Task: estimate the SevenNet-0 (machine-learned potential) result for La2MnCoSi2 [P-4m2] (+2% biaxial strain in the (001) plane).
Answer: volume 20.6 Å³/atom

Q: What does PET-OMAD-S (machine-learned potential) give for Na3OCl [Pm-3m] (-1% biaxial strain in the (111) plane)?
A: The volume is 17.8 Å³/atom.
Measurements on unstrained Na3OCl (Pm-3m) find a volume of 18.18 Å³/atom (diffraction).

Q: What does MACE-MPA-0 (machine-learned potential) give for ordered Mg₀.₂Zn₀.₈O [P3m1]?
A: The volume is 12.4 Å³/atom.

Task: estimate the PBE+D3(BJ) result for WVS₂Se₂ [P3m1].
Answer: volume 18.2 Å³/atom

Task: estimate the r²SCAN+D3(BJ) result for high quartz (SiO₂).
Answer: volume 13.6 Å³/atom
In the lab, it shows a volume of 13.23 Å³/atom (diffraction).

Task: estimate the DFT (r2SCAN) result for HfNbC2 [P4/mmm].
Answer: volume 11.8 Å³/atom

Q: What does DFT (PBEsol) give for rock-salt KBr?
A: The volume is 34.8 Å³/atom.
In experiments on it, the volume is 35.69 Å³/atom (diffraction).

Task: estimate the PET-OMAD-S (machine-learned potential) result for InGaSe₃ [P6₃/mmc].
Answer: volume 24.6 Å³/atom

Task: estimate the DFT (LDA) result for cubic SrTiO3 [Pm-3m] (-1% uniaxial strain along [110]).
Answer: volume 11.4 Å³/atom
In experiments on unstrained SrTiO3 (Pm-3m), the volume is 11.85 Å³/atom (diffraction).

Task: estimate the DFT (PBEsol) result for Na₃CuO₃ [P4₂/mnm].
Answer: volume 13.3 Å³/atom
When Na3CuO3 (Cmce) is measured, the volume is 12.85 Å³/atom (diffraction).

Task: estimate the SevenNet-0 (machine-learned potential) result for TbAs [Fm-3m] (-2.25% biaxial strain in the (001) plane).
Answer: volume 24.3 Å³/atom
In the lab, unstrained TbAs (Fm-3m) shows a volume of 24.73 Å³/atom (diffraction).

Task: estimate the vdW-DF-cx result for ZrNi₄Zn [F-43m].
Answer: volume 12.5 Å³/atom

Task: estimate the DFT (PBEsol) result for HfTiMo₂Si₈ [Pm].
Answer: volume 14.5 Å³/atom

Task: estimate the DFT (PBEsol) result for CsVBr₃ [P6₃/mmc].
Answer: volume 30.8 Å³/atom
In experiments on it, the volume is 31.36 Å³/atom (diffraction).

Q: What does DFT (PBE) give for Nd₃FeCo₈Cd₆ [Cmmm]?
A: The volume is 17.9 Å³/atom.

Task: estimate the PET-OMAD-S (machine-learned potential) result for Li₃Zn [Fm-3m].
Answer: volume 15.8 Å³/atom